According to PBEsol, Cs2HfCl6 (space group Fm-3m) has an atomic volume of 30.4 Å3/atom.
At the r²SCAN+rVV10 level, PbCdHgSn2S5 (space group I4mm, #107) (remark: doubtful: the cells may differ in a second way, such as a distortion that only some of them made, so their differences needn't come from the stated change) shows an atomic volume of 23.2 Å3/atom.
At the RPBE level, V2NbB3 (vanadium niobium boride) (space group P-3m1, #164) shows an atomic volume of 10.8 Å3/atom.
At the PBE level, FeB-type TiSi (space group Pnma, #62) shows an atomic volume of 14.9 Å3/atom.
According to MACE-MPA-0 (machine-learned potential), GaBN2 (space group P3m1) has an atomic volume of 8.7 Å3/atom.
According to PET-OMat-S (machine-learned potential), ordered GaAs0.5Sb0.5 (space group Pmc2_1, #26) has an atomic volume of 26.8 Å3/atom.
According to r2SCAN, Ti2N2O (space group Cc, #9) has an atomic volume of 10.5 Å3/atom.
According to MACE-MPA-0 (machine-learned potential), Pb2ZrHfO6 (space group R3m) has an atomic volume of 15.0 Å3/atom.
According to PBEsol, ordered Ta0.5Nb0.5C (space group P-6m2, #187) has an atomic volume of 12.9 Å3/atom.
At the r²SCAN+D3(BJ) level, ordered MoSe1.25S0.75 (space group Cm, #8) shows an atomic volume of 19.6 Å3/atom.
According to PBE, ordered In0.25Al0.75As0.5P0.5 (space group C2, #5) has an atomic volume of 23.7 Å3/atom.
At the PET-OMat-S (machine-learned potential) level, Mn2V2O7 (manganese vanadium oxide) (space group C2/m, #12) shows an atomic volume of 13.3 Å3/atom. As measured, it has a volume of 12.85 Å³/atom (diffraction).